Calculated properties

Compound	Symmetry	System	observed	Method	Result
Ti₄ZnN₂	P6₃/mmc, No. 194	-	-	r2SCAN	cell volume per atom 12.7 Å^3/atom
Rb₂Ga₄O₇	P3̄1m, No. 162	-	-	r2SCAN	magnetization M 0.00 μB per atom
Sc₈N₅	R3̄m, No. 166	(101̄7) surface plane	-	r2SCAN	vacuum work function 3.08 eV
rock-salt ZrN	-	NSP calculation	ZrN (Fm-3m): volume 11.99 Å³/atom (diffraction)	r2SCAN	cell volume per atom 12.1 Å^3/atom
Hg₃(BO₃)(PO₄)	Pna2₁, No. 33	-	-	r2SCAN	ρ_calc 7.70 g cm⁻³; energy relative to competing phases 34 meV/atom; cohesive energy 4.02 eV per atom
SrAu₁₁Tl	C2/m, No. 12	-	-	r2SCAN	ρ_calc 15.52 g cm⁻³; energy relative to competing phases 64 meV/atom; cohesive energy 3.34 eV per atom; density of states at the Fermi energy 0.25 per eV per atom
LiLuCl₄	P2/c, No. 13	-	-	r2SCAN	cell volume per atom 24.1 Å^3/atom
SrRh₄As₁₂	Im3̄, No. 204	-	-	r2SCAN	heat of formation -0.55 eV per atom
ordered In₀.₂₅Al₀.₇₅As	P4̄3m, No. 215	-	-	r2SCAN	cell volume per atom 24.1 Å^3/atom
TmPt₃Si₂	C2/m, No. 12	(113̄) surface plane	-	r2SCAN	surface energy per unit area 1.32 J/m²
YWN₂	Pnma, No. 62	(011) surface plane	-	r2SCAN	vacuum work function 2.29 eV
Mg₅Ta₃N₈	R3̄m, No. 166	-	-	r2SCAN	ρ_calc 7.78 g cm⁻³; energy relative to competing phases 36 meV/atom; cohesive energy 5.72 eV per atom; density of states at the Fermi energy 0.16 per eV per atom